Simulation summary

When zinc-blende InP in F-43m (+1.6% uniaxial strain along [001]) is calculated with Vashishta (force field), the atomic volume is 25.4 Å³/atom. Measurements on unstrained InP (F-43m) find a volume of 25.27 Å³/atom (diffraction). We ran PBEsol on CdZnO2 in Cm (Cm order with 61% unlike pairs) and found that its atomic volume is 13.9 Å³/atom.